DFT results

## Ga2TiO5 (space group Cmcm)
r2SCAN meta-GGA results
atomic volume: 11.1 Å³ per atom

## WS2 (tungsten(IV) sulfide) (space group R-3m)
optB86b-vdW results
atomic volume: 17.8 Å³ per atom
experiment: WS2 (R3m): volume 17.74 Å³/atom (diffraction)

## Au2HgGeTe4 (space group I-42m)
vdW-DF results
atomic volume: 34.8 Å³ per atom

## 9R perovskite barium metasilicate, -3% uniaxial strain along [1-100]
AM05 results
atomic volume: 11.6 Å³ per atom